First-principles data

ordered Ge₀.₅Si₀.₅O₂ in C222₁ was studied in HSE, where its calculated bandgap energy equals 5.96 eV.
Within HSE06@PBE, ordered Mg₀.₅Cd₀.₅S in P3m1 is found to have a calculated bandgap energy of 2.85 eV.
Within GGA-PBE, the (112̄0) surface plane of ilmenite-type lithium niobate in R3̄ (7.8-Å-thick slab) is found to have a calculated bandgap energy of 3.78 eV. Experimentally, bulk LiNbO3 (R3c) has a band gap of 4.0 eV (approximate).
RuGe in Pm3̄m was studied in AM05, where its calculated bandgap energy equals 0.00 eV. Measurements on RuGe (B20 cubic, P213) find a band gap of 0.15 eV (ceramic, electrical resistivity).